Calculated properties

SG4 run on GaTaOBr₃Cl in No. 1 finished: calculated bandgap = 1.32 eV
PET-OMat-S (machine-learned potential) run on TlLi₂Cl₃ in No. 71, (010)-oriented surface, 5.1-Å-thick slab finished: surface energy = 0.07 J/m²
r²SCAN run on CuAuBa₂ in No. 160 finished: electronic density of states near the Fermi level (within about 0.2 eV) = 0.644 states/eV per atom, mean Fermi speed = 3.573 10⁵ m/s
r²SCAN+D3(BJ) run on Si₄CGe₃ in No. 121, P-for-C substitution, substitution level 1/8 (remark: doubtful: it includes the strain energy of another functional's geometry) finished: substitution energy = -0.39 eV
MS0 run on ZrHf₅C₃N₃ in No. 38, neutral C on the N site (next to 5 Hf and 1 Zr), 24-atom supercell finished: electronic density of states near the Fermi level (within about 0.4 eV) = 0.194 states/eV per atom
PBEsol run on SnScSr in No. 129, (100)-oriented surface, 9.5-Å-thick slab finished: work function φ = 3.16 eV
HSE06 run on CuY₂S₂Te₂O₁₄ in No. 2 (remark: doubtful) finished: calculated widest gap in the density of states around E_F = 4.122 eV
PET-OMAD-S+D3(BJ) (machine-learned potential) run on Al₂Ga₅As₂Sb₅ in No. 1, neutral As on the Sb site (site 2 of 5), supercell size: 28 atoms, reference: pure elements finished: energy of formation = -0.40 eV
r²SCAN run on Au3Ag7Sn in P3m1, neutral O interstitial, 33-atom cell finished: electronic density of states near the Fermi level (within about 0.4 eV) = 0.272 states/eV per atom
AM05 run on In₅Hf₆Sb in No. 65, (010)-oriented surface, 19.8-Å-thick slab (remark: doubtful: it includes the strain energy of another functional's geometry) finished: surface energy = 1.47 J/m²
r²SCAN run on Zr₆CN₄O in No. 5 finished: crystal density = 7.119 g/cc, average nearest-neighbor distance = 2.253 Å, a-axis length = 5.642 Å, unit-cell parameter b = 9.792 Å, unit-cell parameter c = 5.651 Å, lattice angle β of the conventional cell = 109.4 °
r²SCAN run on PdRuO₄, (010)-oriented film, thickness ≈ 10 Å, indexed as {110} in the underlying tetragonal cell, S substituted for the outermost O finished: electronic density of states near the Fermi level (within about 0.2 eV) = 0.798 states/eV per atom
r²SCAN+SOC run on CuPt₄Nb₅ in No. 123 finished: electronic density of states near the Fermi level (within about 0.4 eV) = 0.688 states/eV per atom
B1WC run on Ruddlesden-Popper barium orthostannate in No. 139, Pb-for-Sn substitution, substitution level 1/5 finished: calculated widest gap in the density of states around E_F = 3.707 eV, calculated HOMO-LUMO energy gap ΔE_HL = 3.707 eV
r²SCAN run on KCrO₂ (potassium chromite) in No. 194 (remark: not the ground state) finished: largest single-site spin moment (m_max) = 2.631 μB
PET-OMAD-S (machine-learned potential) run on Pb₃Cd₅S₂Se₂Te₄ in No. 69 finished: E_f = -0.31 eV atom⁻¹
MS-B86bl run on L10 PtCo in No. 123, Sc-for-Co substitution, substitution level 1/16 (remark: doubtful: it includes the strain energy of another functional's geometry) finished: substitution energy = -2.45 eV
HSE06 run on AlBAs₂ in No. 115, Si-for-B substitution, substitution level 1/8 finished: calculated widest gap in the density of states around E_F = 0.957 eV, calculated HOMO-LUMO energy gap ΔE_HL = 0.000 eV
r²SCAN run on K2PtTe2 in C2/m, Cl substituting for Te, 1 in 14 finished: substitution energy = 0.02 eV
HISS run on Fe₂SrOSe₂ in No. 59 (remark: not the ground state; doubtful: it relaxed to a cell whose proportions differ from the given one's by over 8%) finished: calculated widest gap in the density of states around E_F = 2.981 eV, calculated HOMO-LUMO energy gap ΔE_HL = 2.981 eV, largest single-site spin moment (m_max) = 3.400 μB [lab value: ordered moment 3.5 μB (for Fe, 10 K, neutron powder diffraction)]
PBEsol run on CdKFr₂F₆ in No. 87, S-for-F substitution (site 1 of 2), substitution level 1/18 (remark: doubtful: the average over energy may be far from the value at the Fermi level itself, and can even change the other way) finished: electronic density of states near the Fermi level (within about 0.4 eV) = 0.597 states/eV per atom
vdW-DF2 run on Co₄RhNb in No. 216, neutral vacant Co site, 24-atom supercell finished: electronic density of states near the Fermi level (within about 0.4 eV) = 1.383 states/eV per atom, spin polarisation in the vicinity of the Fermi level = -49.16 %, net spin magnetic moment per cell = 20.5 μB, largest single-site spin moment (m_max) = 1.370 μB
r²SCAN+D3(BJ)-ATM run on NbW3S7Se in Cm, neutral S interstitial, 24-atom cell (remark: doubtful: the cells may differ in a second way, such as a distortion that only some of them made, so their differences needn't come from the stated change) finished: electronic density of states near the Fermi level (within about 0.4 eV) = 0.226 states/eV per atom
r²SCAN run on ZrScGe in No. 129, (001)-oriented surface, 22.5-Å-thick slab finished: electronic density of states near the Fermi level (within about 0.2 eV) = 0.583 states/eV per atom
mTASK run on Sn₂ZrS₆ in No. 162, two-dimensional structure, thickness of 2 layers finished: average electron effective mass = 0.42 m_e
r²SCAN run on Sr₃SSe₂ in No. 71 finished: E_f = -2.40 eV atom⁻¹
r²SCAN+rVV10 run on indium antimonide-IV in No. 63, (110)-oriented surface, 4.3-Å-thick slab (remark: doubtful: it includes the strain energy of another functional's geometry) finished: surface energy = 0.57 J/m²
r²SCAN+D3(BJ)-ATM run on ZrPtSSe3 in Pm, sheet, 3 layers (remark: doubtful) finished: average electron effective mass = 0.58 m_e
PBEsol+DMFT run on RuLa₂Si in No. 160, neutral vacant Ru site, 28-atom supercell finished: largest paramagnetic-state d-shell local moment at long times = 0.058 μB, largest instantaneous d-shell magnetic moment = 1.467 μB
LDA run on Pt₂ScSi in No. 63, (110)-oriented surface, 10.3-Å-thick slab finished: work function φ = 5.23 eV
PBEsol+SOC run on ULiN₂ in No. 141, (001)-oriented surface, 16.5-Å-thick slab (remark: doubtful) finished: surface energy = 0.90 J/m²
r²SCAN run on SnNiPtSc in No. 216, (110)-oriented surface, 6.8-Å-thick slab finished: electronic density of states near the Fermi level (within about 0.2 eV) = 0.559 states/eV per atom